Calculations on BiAg$_3$F$_6$ [P2$_1$/c, #14] with DFT-r2SCAN yield an electron band mass of 2.20 m0.

With DFT-r2SCAN, we obtain for MnLa$_2$O$_2$Se$_2$ [Cmc2$_1$, #36] an electron effective mass along b of 0.32 m0 and a m$_e$*[100] of 1.1 m0.

Calculations on Zr$_2$HfC$_2$ [C2/c, #15] with DFT-r2SCAN yield a 450 nm reflectance of 37 %, a 550 nm reflectance of 45 %, a 633 nm reflectance of 47 % and a 650 nm reflectance of 46 %.

Calculations on BiYb$_2$Cs$_2$As [P4mm, #99] with r2SCAN+rVV10 yield a 5p orbital population per Cs atom (occupied states) of 5.9, a normalized first moment of the occupied Cs 5p projected density of states about the VBM of -10.83 eV, a 5d orbital population per Yb atom (occupied states) of 1.5, a 4f orbital population per Yb atom (occupied states) of 13.9, a normalized first moment of the occupied Yb 4f projected density of states about the VBM of -0.07 eV and a 6s orbital population per Bi atom (occupied states) of 1.6.

With r2SCAN+rVV10 shifted to the HSE06 gap, we obtain for InLaBaSe$_4$ [P2$_1$/m, #11] a computed absorption threshold measured from the band-gap energy of 0.85 eV, a direct absorption onset at α = 10 μm⁻¹ of 3.27 eV, an α$_{direct}$ at λ = 589 nm of 0.00 per μm and an ideal solar cell efficiency for a 0.5 μm thick absorber with direct absorption only of 6.5 %.

With r2SCAN+rVV10, we obtain for BiCl$_2$F [Immm, #71] a m$_e$*[100] of 0.30 m0, an electron effective mass along b of 2.3 m0 and an electron effective mass along [001] of 3.5 m0.

With DFT-r2SCAN, we obtain for Cu$_3$Pd$_6$Mn [P2$_1$/m, #11] a V/N of 13.9 A^3/atom.

With DFT-r2SCAN, we obtain for ZnInGa5 [P4/mmm] a L* of 95, a colour parameter a* of 0.00, a b* of 1 and a CIE 1976 a,b chroma of 1.

Calculations on TaSnS$_2$ [P6$_3$/mmc, #194] with DFT-r2SCAN yield a real dielectric function ε$_1$(633 nm) of -2.0 and an imaginary permittivity ε″ at 633 nm of 9.4.

With DFT-r2SCAN, we obtain for Cr$_2$Nb$_4$Ge$_3$C$_3$ [C2/c, #15] a computed E$_{gap}$ of 0.00 eV.

Calculations on SmNd$_2$K$_3$Se$_6$ [C2/m, #12] with r2SCAN+rVV10 yield an electron band mass of 0.53 m0.

Calculations on IrTi$_6$As$_2$ [P$\bar{6}$2m, #189] with DFT-r2SCAN yield a d ln M/d ln V of 13.0 and a bulk modulus of 143 GPa.

Calculations on Nd2HoIn3Te6 [C2/m] with r2SCAN+rVV10 (remark: 4f levels left out) yield a computed E$_{gap}$ of 0.00 eV.

Calculations on LuCrPoO6 [P-31c] with DFT-r2SCAN yield a hull distance of 130 meV atom⁻¹, an E$_{coh}$ of 5.10 eV atom⁻¹, a mass density of 7.85 g/cm3 and a formation energy with SOC of -2.014 eV atom⁻¹.

Calculations on Ba2PrPaO6 [P21/c] with DFT-HSE06 (remark: 4f levels left out) yield a computed direct band gap of 5.51 eV, a computed fundamental gap including spin–orbit effects of 4.95 eV and a computed minimum vertical band gap in the presence of SOC of 5.09 eV.

Experimentally, CuUP2 (I4/mmm) has a saturation moment per atom of 0.245 μB (single crystal, magnetisation). Calculations on CuUP$_2$ [I4/mmm, #139] with DFT-r2SCAN yield a magnetization of 0.39 T and a spin polarisation at the Fermi level of 74 %.